Compound, Symmetry, Case, measured, Functional, Remark, Result
MgZn4Se2Te3, "R3m, no. 160", -, -, PBEsol+D3(BJ), -, effective mass of electrons 0.11 mₑ
MnCo5As, P4/mmm, -, -, PBEsol, doubtful, cell volume per atom 11 A^3/atom
AlBN2, "Pmc21, no. 26", +1% (001) biaxial strain, -, PBEsol, -, cell volume per atom 8 A^3/atom
La3YBi4, "Cmmm, no. 65", shear strain of +4.5% between the [100] and [001] directions, -, HSE06, -, DOS near EF (about ±0.2 eV) 0.084 states/eV per atom; strain-induced change in total energy 12.50 meV atom⁻¹; σ_shear 2.542 GPa
TiMo2Ru, Immm, -, -, optB88-vdW, -, ΔHf -0.2 eV per atom
Ta2Ru, P-3m1, -, -, AM05, doubtful: it includes the strain energy of another functional's geometry, ΔHf -0.3 eV per atom
B2 InLa, -, -, -, BEEF-vdW, -, calculated E_gap 0.0 eV
TiFe2Ga, "Fm-3m, no. 225", -, volume 12.54 Å³/atom (diffraction), MACE-MPA-0 (machine-learned potential), -, cell volume per atom 12 A^3/atom
Be2SnGeP4, "I-4, no. 82", "-1.5% equibiaxial strain in (001), other strain components zero", -, PBEsol, without LO-TO splitting, highest Γ-point phonon frequency 647 cm^-1
InAl3P3As, "P3m1, no. 156", -, -, HSE06, -, calculated E_gap 2.1 eV
2H-chromium disulfide, -, -, -, PET-MAD-S 1.6+D3(BJ) (machine-learned potential), without LO-TO splitting, highest Γ-point phonon frequency 507 cm^-1
Y6NiPdAg4, "C2/m, no. 12", -, -, HSE06, -, ΔHf -0.4 eV per atom
Cs2Li2HfSe4, "C222, no. 21", -, -, PET-MAD-S 1.6 (machine-learned potential), -, cell volume per atom 32 A^3/atom
Sc2PbS4, "R-3m, no. 166", -, -, LDA, -, lowest q = 0 optical phonon frequency ν_opt (minus sign if imaginary) 21.19 cm^-1
Pd4AuSn, "C2, no. 5", -, -, PBEsol, -, ΔHf -0.3 eV per atom
Ti2GaN, "R-3m, no. 166", at p = 20 GPa, -, PBEsol, -, DOS near EF (about ±0.2 eV) 0.340 states/eV per atom; average vF 3.903 10⁵ m/s